DFT results

MnPd<sub>5</sub>Sb (P4/mmm) / r2SCAN / density of states within about 0.2 eV of the Fermi level: 0.289 states/eV per atom / spin polarisation near the Fermi level: 34.78 % / shear modulus (Hill average): 55.52 GPa / Young's modulus (Hill average): 148.1 GPa / elastic constant C11: 198.1 GPa / elastic constant C12: 112.1 GPa
GeSb<sub>2</sub>Te<sub>4</sub> (I-4m2) / PBE0-1/3 (remark: doubtful) / calculated smallest direct gap: 1.085 eV
PtS2 (R-3m), at 8 GPa / evGW0@PBEsol / calculated band gap: 1.47 eV [measured: PtS2 (P-3m1) at ambient pressure: band gap = 0.95 eV (layer-type structure)]
NCl (P-1) / HSE06+BSE / binding energy of the lowest direct exciton: 3.732 eV / energy of the lowest bright exciton: 3.485 eV
cubic perovskite BaBiO<sub>3</sub>, 2 GPa / PBEsol / volume: 16.3 Å³/atom [measured: BaBiO3 (C2/m) at ambient pressure: volume = 16.42 Å³/atom (diffraction)]
CsCrTeO6 (P312), at 5 GPa / PBEsol0 / calculated band gap: 3.32 eV
Mo<sub>2</sub>S<sub>4</sub>V (C2/m), -1.2% uniaxial strain parallel to [001] / SevenNet-l3i5 (machine-learned potential) / volume: 16.2 Å³/atom [measured: unstrained Mo2S4V (C2/m): volume = 16.03 Å³/atom (diffraction)]
9R-BaO<sub>3</sub>Ru, biaxial ε<sub>∥</sub> = -1%, (0001) plane / PBEsol / density of states within about 0.4 eV of the Fermi level: 0.582 states/eV per atom / energy relative to the unstrained cell: 2.240 meV/atom / mean in-plane stress, positive in tension: -2.397 GPa
BeHgPbSe<sub>4</sub> (C2) / M08-HX / calculated band gap: 2.89 eV
F<sub>6</sub>InRh (R-3) / PET-MAD-S 1.6 (machine-learned potential) / elastic constant C44: 45.70 GPa / Poisson's ratio (Hill average): 0.249 / longitudinal speed of sound in a polycrystal: 3.911 km/s / transverse speed of sound in a polycrystal: 2.261 km/s / elastic Debye temperature: 318.9 K
AsGa<sub>6</sub>P<sub>2</sub>Sb<sub>3</sub> (P3m1), biaxial ε<sub>∥</sub> = +2%, (0001) plane / HSE06 / calculated smallest direct gap: 0.214 eV / energy relative to the unstrained cell: 8.344 meV/atom / mean in-plane stress, positive in tension: 2.716 GPa
KO<sub>3</sub>Ru (P2<sub>1</sub>/c) / HSE06 / formation energy: -1.25 eV/atom
N<sub>2</sub>TiZn (I4<sub>1</sub>/amd) / HSE06 / formation energy: -0.84 eV/atom
BeHg<sub>3</sub>STe<sub>3</sub> (R3m) / PBEsol / density: 7.333 g/cm³ / mean distance to the nearest neighbour: 2.572 Å / lattice constant a: 4.329 Å / lattice constant c: 42.93 Å / mean distance from the Be site to its 4 nearest neighbours: 2.541 Å
AuCs<sub>2</sub>H<sub>5</sub> (I4mm), biaxial ε<sub>∥</sub> = -2%, (001) plane / MS2 / volume: 22.5 Å³/atom
CsCl-type InP / PBEsol / volume: 19.5 Å³/atom [measured: InP (F-43m): volume = 25.03 Å³/atom (diffraction)]
Nb<sub>5</sub>NiPtTi (Pmm2), +1.5% equibiaxial strain in (100), other strain components zero / HSE06 / calculated band gap: 0.00 eV
AsGa<sub>5</sub>P<sub>2</sub>Sb<sub>2</sub> (I-4m2), biaxial ε<sub>∥</sub> = -3%, (001) plane / PBEsol / energy relative to the unstrained cell: 15.97 meV/atom / mean in-plane stress, positive in tension: -3.635 GPa
Bi<sub>2</sub>Li<sub>2</sub>Th (P-3m1), 1 GPa / r2SCAN / electron effective mass: 0.43 m_e
BrCl<sub>2</sub>Cu<sub>4</sub>I (I-4) / GFN1-xTB (tight binding) / calculated band gap: 2.03 eV
BaCa2Ag3O6 (C2/m) / r2SCAN / volume: 14.6 Å³/atom
CrRu<sub>8</sub> (I4/mmm) / PBEsol / bulk modulus: 333 GPa
BeSe<sub>4</sub>Zn<sub>3</sub> (P-43m), +3% axial strain along [001] at fixed cross-section / LDA / electron effective mass: 0.11 m_e
MoS<sub>4</sub>Se<sub>4</sub>Sn<sub>3</sub> (P3m1) / HSE06 / calculated band gap: 0.00 eV